Computed values

Q: What does MACE-MPA-0 (machine-learned potential) give for a silicon-on-carbon substitution in Ta3CN2 (P-6m2) (1/8 substitution)?
A: The substitution energy E_sub is 2.84 eV.

Task: estimate the PBEsol result for a neutral vacancy on the oxygen sublattice in Ti5Ge3O (P63/mcm) (36-atom simulation cell, with respect to the elemental phases).
Answer: defect formation enthalpy ΔH_f 4.82 eV

Q: What does PBEsol give for Cu substituting for In (site 1 of 2) in monoclinic InVO4 (C2/m) (1 in 4)?
A: The substitution energy E_sub is 4.12 eV.

Q: What does r2SCAN give for a neutral vacancy on the palladium sublattice (next to 10 Ag and 2 Pd) in Pd3Ag5 (Cmmm) (silver-rich, 32 atoms/cell)?
A: The defect formation enthalpy ΔH_f is 0.82 eV.

Q: What does r2SCAN+rVV10 give for the (001) surface of Hf2Sb (I4/mmm) (14.2 Å film)?
A: The density of states N(E) averaged over approximately E_F ± 0.2 eV is 1.091 states/eV per atom.

Q: What does PBEsol give for a zinc-on-aluminum substitution in HfAlC2 (P4/mmm) (1/8 substitution)?
A: The density of states N(E) averaged over approximately E_F ± 0.4 eV is 0.511 states/eV per atom.

Task: estimate the HSE06 result for a cobalt-on-silicon substitution (next to 4 Si) in ordered Si0.5Sn0.5 (I-4) (1/15 substitution) (remark: doubtful: it includes the strain energy of another functional's geometry).
Answer: substitution energy E_sub 1.73 eV

Q: What does HSE06 give for the lead monotelluride(11-20) surface (P63/mmc) (9.0 Å slab)?
A: The conduction band minimum below the vacuum level is 3.70 eV.
Experiment gives PbTe (Fm-3m) an electron affinity of 4.6 eV (photoemission).

Q: What does SevenNet-l3i5 (machine-learned potential) give for MnRu5 (Amm2)?
A: The ΔH_f is 0.01 eV per atom.

Task: estimate the r2SCAN result for matlockite-type BaFCl (P4/nmm).
Answer: unit-cell parameter a 4.400 Å, c lattice constant 7.228 Å, theoretical density 4.551 g/cm3, ⟨d_NN⟩ 2.839 Å and minimum interatomic distance 2.649 Å
Measurements on it find a = 4.394 Å (PbFCl type) and a density of 4.51 g/cm³ (tetragonal, 291 K).

Task: estimate the MGGAC result for the CsScS2(11-20) surface (R3m) (9.6 Å slab).
Answer: ionisation energy 4.10 eV

Task: estimate the optB88-vdW result for an iodine-on-selenium substitution (next to 3 Nb) in NbMo3S4Se4 (P-6m2) (1/16 substitution).
Answer: density of states N(E) averaged over approximately E_F ± 0.4 eV 0.192 states/eV per atom